First-principles data

Within r2SCAN meta-GGA, Pd20Sb7 (R-3) is found to have a magnetic moment of 0.00 μB/atom.
MoTe5O18 (P-3) was studied in r²SCAN+rVV10, where its ΔHf equals -1.20 eV atom⁻¹.
Within r²SCAN+rVV10, MgGeSb2 (I-42d) is found to have a mass per unit volume of 4.55 g/cm^3, an energy above the convex hull of competing phases of 94 meV atom⁻¹ and a cohesive energy (E_coh) of 2.98 eV atom⁻¹.
K2MgTiO4 (I-4) was studied in HSE06 hybrid DFT, where its calculated Eg^dir equals 5.60 eV, its mass per unit volume equals 2.73 g/cm^3 and its energy above the convex hull of competing phases equals 21 meV atom⁻¹.
Within r2SCAN meta-GGA, Mn2As (Pnma) is found to have a mass per unit volume of 6.67 g/cm^3, an energy above the convex hull of competing phases of 29 meV atom⁻¹, a cohesive energy (E_coh) of 3.44 eV atom⁻¹ and a density of states at the Fermi level of 0.31 per eV per atom.
Within r²SCAN+rVV10, the CuInTeS (011) surface (I212121) (different surface termination) is found to have an E_surf of 0.58 J/m2.
ZnPt2Ru3O12 (Cmmm) was studied in r2SCAN meta-GGA, where its magnetic moment equals 0.11 μB/atom.
Ta3C2 (Pbcn) was studied in a learned potential, on a structure that the potential relaxed and DFT didn't, where its MLIP-relaxed volume (no DFT relaxation) equals 12.70 Å³/atom, its ΔEf with both energy and relaxation from an ML potential instead of DFT equals -0.464 eV atom⁻¹ and its ΔE_MLIP vs. competing phases (MLIP-relaxed, not DFT-relaxed) equals 275 meV atom⁻¹.
Within RPBE, the AcPdTl (11-21) surface (P-62m) is found to have a DFT (RPBE) adsorption energy for C* of 3.36 eV, a ΔE_ads(CH3) at the RPBE level of 0.70 eV and an E_ads(C) − E_ads(CH3) (RPBE) of 2.65 eV.
Within HSE06 hybrid DFT, CaSc7V7O28(SO4) (Fmm2) is found to have a ΔHf of -2.90 eV atom⁻¹.
Within r²SCAN+rVV10, SrCa3Se4 (Pm-3m) is found to have an atomic volume of 27.1 Å³/atom.
RuPt4Ga2 (Ibam) was studied in r2SCAN meta-GGA, where its calculated band gap equals 0.00 eV.
Within r2SCAN meta-GGA, the LiCu3S2 (221) surface (Pn-3m) is found to have an E_surf of 0.31 J/m2.
niobium(V) oxide (Nb2O5) (I-4) was studied in r2SCAN meta-GGA, where its atomic volume equals 13.8 Å³/atom. In the lab, Nb2O5 (C2/c) shows a volume of 11.91 Å³/atom (diffraction).
Within r²SCAN+rVV10, Bi2Sn2Te3 (R-3m) is found to have a mass per unit volume of 7.57 g/cm^3, an energy above the convex hull of competing phases of 54 meV atom⁻¹, a cohesive energy (E_coh) of 2.97 eV atom⁻¹ and a density of states at the Fermi level of 0.64 per eV per atom.
SrCu2GeSe2S2 (P3121) was studied in r2SCAN meta-GGA, where its G equals 29 GPa and its E equals 75 GPa.
Within r²SCAN+rVV10, Cd4BeS5 (I-4) is found to have a B0 of 69 GPa.
Within r2SCAN meta-GGA, the SrZnSi (11-24) surface (P63/mmc) is found to have an E_surf of 0.93 J/m2.
the Ta2Co3Si (21-30) surface (P63/mmc) was studied in r2SCAN meta-GGA, where its E_surf equals 2.95 J/m2.
Within HSE06 hybrid DFT, Ag2Se (P21/c) is found to have a calculated Eg^dir of 0.81 eV. Measurements on Ag2Se (P212121) find a band gap of 0.15 eV.
Within r2SCAN meta-GGA, the (001) surface of ZrSiAs (P4/nmm) is found to have a vacuum work function of 5.09 eV.
Within r2SCAN meta-GGA, MgHfS2 (P63/mmc) is found to have a G of 73 GPa and an E of 180 GPa.
Within r2SCAN meta-GGA, Ir2SnSb2 (P63/mmc) is found to have a ΔHf of -0.21 eV atom⁻¹.
Within DFT (PBEsol), the Ta4GeC3 (10-10) surface (P63/mmc) is found to have an E_surf of 2.29 J/m2.
Rb3Ta3W13S32 (P-6) was studied in r2SCAN meta-GGA, where its atomic volume equals 24.6 Å³/atom.
The (100) surface of CrTi2VN4 (I-4m2) was studied in r2SCAN meta-GGA, where its vacuum work function equals 3.23 eV.
Within an independent-particle absorption spectrum (r²SCAN+rVV10, shifted to HSE06's gap), Tl4Y7UCl28 (P1) (gap: HSE06, wavelength: 589, thickness: 500) is found to have a calculated blueshift of the optical absorption onset from the electronic band gap of 0.12 eV, a refractive index at 589 nm of 1.90 and an optical birefringence at 589 nm of 0.059.
Within r2SCAN meta-GGA, Hf2TaO2N (Amm2) is found to have a mass per unit volume of 13.33 g/cm^3, an energy above the convex hull of competing phases of 239 meV atom⁻¹, a cohesive energy (E_coh) of 7.49 eV atom⁻¹ and a density of states at the Fermi level of 0.05 per eV per atom.
Within r2SCAN meta-GGA, AgVF6 (C2/m) is found to have a magnetic moment of 0.00 μB/atom.
Within r2SCAN meta-GGA, Rh2FeGa (P4/mmm) is found to have a magnetic moment of 0.00 μB/atom.
Within r²SCAN+rVV10, Sc5Te6Se2 (C2/m) is found to have an atomic volume of 28.6 Å³/atom.
Sr6MgCo2WO14 (P4/n) was studied in r²SCAN+U (remark: the magnetic order is undecided), where its magnetic moment equals 0.25 μB/atom.